First-principles data

| Compound | Symmetry | Case | Functional | Remark | Result | experiment |
|---|---|---|---|---|---|---|
| cadmium gallium bismuth selenide (CdGa4Bi4Se) | R3m | - | PET-OMAD-S (machine-learned potential) | - | isotropic shear modulus μ (Hill approximation) 16.32 GPa; Hill-averaged Young's modulus 43.32 GPa; elastic stiffness constant C11 68.12 GPa; elastic stiffness constant C12 31.47 GPa; elastic stiffness constant C13 25.85 GPa; elastic stiffness constant C33 72.64 GPa | - |
| Nb-Cu compound NbCu7 | Fm-3m | - | LDA | doubtful: it includes the strain energy of another functional's geometry | formation energy per atom 0.26 eV/atom | - |
| Si | R-3m | - | GGA-PBEsol | doubtful | avg. Fermi velocity v_F 14.71 10⁵ m/s | - |
| Ta-Co compound TaCo2 | Fd-3m | at a pressure of 6 GPa | EAM (force field) | - | volume per atom 12.6 Å³ per atom | TaCo2 (Fd-3m) at ambient pressure: volume = 12.59 Å³/atom (diffraction) |
| Au3SiTe4 | I-42m | - | GGA-PBEsol | - | density of states N(E) averaged over approximately E_F ± 0.2 eV 0.476 states/eV per atom | - |
| elpasolite YNaCs2Br6 | - | +0.8% equibiaxial strain in (001) | PET-OMat-S (machine-learned potential) | - | E(ε) − E(0) 0.458 meV atom⁻¹; average of the two in-plane principal stresses (tension taken as positive) 0.234 GPa | - |
| Hg2Sn4S3Te3 | Pm | - | GGA-PBEsol | - | calculated band-gap energy 0.32 eV | - |
| barium platinum oxide (BaPt4O8) | R-3m | - | GGA-PBEsol | doubtful: a missing or small moment may come from starting with too little spin, or none | density of states N(E) averaged over approximately E_F ± 0.4 eV 0.709 states/eV per atom | - |
| vanadium sulfide (VS2) | P4_2/mnm | - | LDA | - | calculated band-gap energy 0.00 eV | - |
| Ir-Pd compound Ir5Pd | P4/mmm | - | GGA-PBEsol | - | calculated band-gap energy 0.00 eV | - |
| BaSr2Ti3O9 | P4/mmm | +1% biaxial strain in the (100) plane | rigid-ion Morse (force field) | - | volume per atom 12.4 Å³ per atom | - |
| hafnium vanadium nitride (Hf3V4N7) | C2/m | - | vdW-DF2 | - | density of states N(E) averaged over approximately E_F ± 0.4 eV 0.333 states/eV per atom | - |
| VPd3 | Pm-3m | +4.5% uniaxial strain along [001], other dimensions held | WC | - | density of states N(E) averaged over approximately E_F ± 0.2 eV 1.269 states/eV per atom; near-E_F spin polarization 85.55 %; maximum spin magnetic moment on a single atom 1.389 μ_B | - |
| CrSeBr | C2/m | - | HSE | - | electron effective mass m* 0.61 m0 | - |
| Ti-Nb-Rh-Ga compound TiNbRh6Ga4 | Cmmm | - | vdW-DF3-opt2 | - | calculated band-gap energy 0.00 eV | - |
| CoCeGeH | P4/nmm | -1.6% equibiaxial strain in (110) | CHGNet 0.3.0 (machine-learned potential) | doubtful: it relaxed to a cell whose proportions differ from the given one's by over 8% | E(ε) − E(0) 2.505 meV atom⁻¹; average of the two in-plane principal stresses (tension taken as positive) -1.726 GPa | - |
| C8H18N2Te4 | C2/m | +0.75% equibiaxial strain in (100) | rVV10 | doubtful: the cell isn't fully relaxed | harmonic average of the effective mass of holes over crystal directions 1.171 m0; E(ε) − E(0) 0.091 meV atom⁻¹; average of the two in-plane principal stresses (tension taken as positive) 0.062 GPa | - |
| Nb-Cr-Ni compound Nb6Cr5Ni | Immm | with the lattice vectors of Nb6Mo5Ni | HSE | - | calculated band-gap energy 0.00 eV | - |
| Nb-Pd compound Nb2Pd | P4/nmm | - | RPA@r2SCAN | - | formation energy per atom -0.24 eV/atom | - |
| SnGe13Si2 | P3m1 | - | HSE | - | calculated smallest direct gap 0.238 eV | - |
| lithium aluminum titanium selenide (LiAlTiSe4) | I-4 | - | SevenNet-l3i5+D3(BJ) (machine-learned potential) | - | isotropic shear modulus μ (Hill approximation) 11.32 GPa; Hill-averaged Young's modulus 30.05 GPa; elastic stiffness constant C11 37.86 GPa; elastic stiffness constant C12 18.89 GPa; elastic stiffness constant C13 27.29 GPa; elastic stiffness constant C33 42.94 GPa | - |
| Sn2TiS4Se2 | P3m1 | - | PET-MAD-S 1.6+D3(BJ) (machine-learned potential) | - | formation energy per atom -0.83 eV/atom | - |
| Eu2SnSeTe2 | Immm | - | PET-OMat-S (machine-learned potential) | - | incompressibility 38 GPa | - |
| C18H8N4O2 | C2/m | - | B1WC | - | calculated band-gap energy 2.76 eV | - |